Simulation summary

Formula; Symmetry; System; Method; Remark; Result; expt.
GePd2Si; P21; -; PET-OMAD-S (machine-learned potential); doubtful: it relaxed to a cell whose proportions differ from the given one's by over 8%; ΔE_f -0.46 eV/atom; -
NiSi (nickel silicide); F-43m; P = 12 GPa; PET-OMat-S (machine-learned potential); without LO-TO splitting; highest optical phonon frequency at Γ 419 1/cm; NiSi (Pnma): highest zone-centre phonon = 398 cm⁻¹ (film, Raman scattering at room temperature)
bcc Ca; -; -; PBE+D3(BJ); -; "mean density of states in a window of roughly ±0.2 eV centred on E_F 1.445 states/eV per atom; elastic stiffness coefficient c11 17.18 GPa; elastic stiffness coefficient c12 18.67 GPa; elastic stiffness coefficient c44 13.00 GPa"; -
Mo2S3Te; Imm2; -1.6% [100] uniaxial strain; LDA; doubtful: the gap is so narrow that the bands may be inverted; electron effective mass m* 0.65 m_e; -
intermetallic Mn2FeCo; P4/mmm; -1% [001] uniaxial strain; MEAM (force field); -; "E_strain 0.394 meV atom⁻¹; axial stress under uniaxial loading (tensile positive) -1.098 GPa"; -
GeO4Zr; P-4m2; -; GGA-PBE; -; volume per atom 11.1 Å3/atom; GeO4Zr (I41/a): volume = 10.41 Å³/atom (diffraction)
intermetallic TaW; Cmmm; -; GGA-PBE; -; mean density of states in a window of roughly ±0.4 eV centred on E_F 0.737 states/eV per atom; -
Pt2S2Se4Ti; -; 2D form, uniaxially strained by +2% along a shortest lattice vector, transverse dimensions unchanged; GGA-PBE; doubtful; conduction band minimum below the vacuum level 4.93 eV; -
perovskite KO3Ta; -; -; vdW-DF2; -; volume per atom 13.5 Å3/atom; volume = 12.69 Å³/atom (298 K, diffraction)
intermetallic CaPd5; P6/mmm; constrained to the CaCu5 lattice; GGA-PBE; -; "elastic stiffness coefficient c33 553.1 GPa; elastic stiffness coefficient c44 117.2 GPa; ν_H 0.342; isotropic aggregate V_P 6.236 km/s; transverse wave speed c_T in a polycrystalline solid 3.060 km/s; Debye temperature from elastic constants 411.8 K"; -
ScAl3O6 (scandium aluminum oxide); Pm; -; GGA-PBE; -; electron effective mass m* 0.55 m_e; -
ZrTa5C6 (zirconium tantalum carbide); P-3m1; under biaxial strain of -3% in the (0001) plane, other dimensions fixed; GGA-PBE; -; "mean density of states in a window of roughly ±0.4 eV centred on E_F 0.288 states/eV per atom; E_strain 50.73 meV atom⁻¹; ⟨σ_∥⟩ (tension positive) -25.10 GPa"; -
K2TaNbO6 (potassium tantalum niobium oxide); P4/mmm; +0.5% (110) biaxial strain; PET-MAD-S 1.6 (machine-learned potential); -; "E_strain 0.681 meV atom⁻¹; ⟨σ_∥⟩ (tension positive) 1.699 GPa"; -
GaP (gallium phosphide); -; 2D form, constrained to the GaAs lattice; HSE; -; IP 5.81 eV; -
antiperovskite Co3SnC; Pm-3m; +1.2% biaxial strain in the (001) plane; r²SCAN; -; net magnetization 0.59 μ_B/atom; -
rock-salt PbS; -; -; RPBE; -; volume per atom 28.0 Å3/atom; volume = 26.06 Å³/atom (250 K, diffraction)
SnGeO4; Cmmm; -; WC; -; computed energy band gap 0.55 eV; -
Cs3NbAl2Si3 (cesium niobium aluminum silicide); P-62m; -; PET-OMat-S (machine-learned potential); without LO-TO splitting; highest optical phonon frequency at Γ 384 1/cm; -
B1 SrTe; -; -; r2SCAN+D3(BJ); -; B_0 37 GPa; bulk modulus = 39.5 GPa (powder)
Mo2SeTe3; P-6m2; -2% (0001) biaxial strain; rev-vdW-DF2; doubtful; E_strain 10.56 meV atom⁻¹; -
intermetallic Fe2RuGa; Fm-3m; -; LDA; -; computed energy band gap 0.00 eV; -
CdMg2S3SeZn; Cm; -; PBE0@PBE; -; computed E_g^dir 3.737 eV; -
rhombohedral GeTe; -; -; SevenNet-l3i5 (machine-learned potential); -; volume per atom 28.4 Å3/atom; GeTe (Fm-3m): volume = 26.81 Å³/atom (diffraction)
WMoSe4 (tungsten molybdenum selenide); -; 2D form, both in-plane lattice constants changed by +2%; GFN1-xTB (tight binding); without LO-TO splitting; highest optical phonon frequency at Γ 300 1/cm; -
alpha-O3W; P4/nmm; -; GGA-PBE; -; "density 6.756 g/cc; mean nearest-neighbour distance 1.829 Å; lattice parameter a 5.339 Å; length of lattice vector c 3.999 Å; smallest separation between any tungsten atom and another atom 1.751 Å"; "a = 5.25, c = 3.915 Å (tetragonal, above 700 °C); O3W (monoclinic, P21/c): density = 7.2 g/cm³"
TlMnF3 (thallium manganese fluoride); Pm-3m; +1.5% [001] uniaxial strain; r²SCAN; -; "density 6.900 g/cc; mean nearest-neighbour distance 2.288 Å; shortest Tl–X distance (X in the first shell) 2.978 Å; maximum first-shell Tl–neighbour separation r_max 3.007 Å; average Poisson strain -0.431 %"; unstrained TlMnF3 (cubic perovskite, Pm-3m): density = 6.79 g/cm³
LiZn2O3; C2/c; -1.6% uniaxial strain along [010]; PET-OMAD-S (machine-learned potential); -; volume per atom 9.0 Å3/atom; -
C3PbSi3Sn; P3m1; -; LDA; doubtful: it includes the strain energy of another functional's geometry; ΔE_f 0.02 eV/atom; -
PtCdS2 (platinum cadmium sulfide); P4/mmm; -; GGA-PBE; -; B_0 101 GPa; -
AsBaPSn2; P4mm; -; r²SCAN; -; ΔE_f -0.30 eV/atom; -
NaAuBr3 (sodium gold bromide); C2/m; -; PW91; -; volume per atom 32.0 Å3/atom; -
C2GeRe4SiY2; Amm2; +1.6% (001) biaxial strain; GGA-PBEsol; -; volume per atom 15.9 Å3/atom; -